First-principles data

- hafnium molybdenum titanium oxide HfMoTi2O8 (space group P2): GGA-PBE density 5.460 g/cm³, mean distance to the nearest neighbour 1.967 Å, lattice constant a 5.497 Å, lattice constant b 5.503 Å, lattice constant c 5.700 Å, β of the conventional cell 118.5 °
- zirconium tungsten nitride ZrWN2 (space group P-6m2): GGA-PBEsol density 10.01 g/cm³, mean distance to the nearest neighbour 2.104 Å, lattice constant a 3.644 Å, lattice constant c 4.372 Å, mean distance from the Zr site to its 4 nearest neighbours 2.124 Å
- lead zirconium telluride PbZrTe3 (space group P4mm): GGA-PBE density 5.774 g/cm³, mean distance to the nearest neighbour 2.861 Å, lattice constant a 5.540 Å, lattice constant c 6.383 Å, mean distance from the Te site to its first shell of neighbours 2.859 Å
- Sn2SbVO6 (space group Pmm2): GGA-PBEsol density 5.942 g/cm³, mean distance to the nearest neighbour 1.977 Å, lattice constant a 3.942 Å, lattice constant b 7.741 Å, lattice constant c 4.636 Å, mean distance from the Sn site to its 6 nearest neighbours 2.543 Å
- erbium niobium carbide ErNbC2 (space group R-3m): GGA-PBEsol density 9.477 g/cm³, mean distance to the nearest neighbour 2.280 Å, lattice constant a 3.239 Å, lattice constant c 16.44 Å, mean distance from the Er site to its 6 nearest neighbours 2.403 Å
- SrFeO2 (space group P4/mmm): GGA-PBEsol density 5.460 g/cm³, mean distance to the nearest neighbour 2.349 Å, lattice constant a 3.370 Å, lattice constant c 4.698 Å, mean distance from the Sr site to its 6 nearest neighbours 2.372 Å; vs measured: a = 3.991, c = 3.475 Å (295 K, synchrotron powder X-ray diffraction)
- potassium yttrium molybdenum oxide KYMo2O6 (space group P-6m2): GGA-PBE density 5.123 g/cm³, mean distance to the nearest neighbour 2.172 Å, lattice constant a 5.500 Å, lattice constant c 5.146 Å, mean distance from the Mo site to its 6 nearest neighbours 2.030 Å
- RhAl2 intermetallic (space group P4/mmm): GGA-PBEsol density 5.242 g/cm³, mean distance to the nearest neighbour 2.530 Å, lattice constant a 4.229 Å, lattice constant c 2.779 Å, mean distance from the Rh site to its 10 nearest neighbours 2.580 Å
- ScB3N4 (space group Cm): r²SCAN density 3.219 g/cm³, mean distance to the nearest neighbour 1.550 Å, lattice constant a 17.60 Å, lattice constant b 2.646 Å, lattice constant c 5.915 Å, β of the conventional cell 91.95 °
- rocksalt SnSe (space group Fm-3m), +1.6% (001) biaxial strain: GGA-PBEsol density 6.091 g/cm³, mean distance to the nearest neighbour 2.962 Å, shortest distance from Sn to its first shell of neighbours 2.962 Å, longest distance from Sn to its first shell of neighbours 3.016 Å, strain normal to the (001) plane -0.242 %; vs measured: unstrained SnSe (orthorhombic, Pnma): density 6.179 g/cm³ (300 K)
- TaMo2 (space group Fmmm): GGA-PBE density 12.49 g/cm³, mean distance to the nearest neighbour 2.727 Å, lattice constant a 3.204 Å, lattice constant b 4.596 Å, lattice constant c 13.46 Å, mean distance from the Ta site to its 8 nearest neighbours 2.794 Å
- RbTaF3 (space group Pm-3m): GGA-PBE (remark: doubtful: a missing or small moment may come from starting with too little spin, or none) density 6.463 g/cm³, mean distance to the nearest neighbour 2.363 Å, lattice constant a 4.364 Å, mean distance from the Ta site to its 6 nearest neighbours 2.182 Å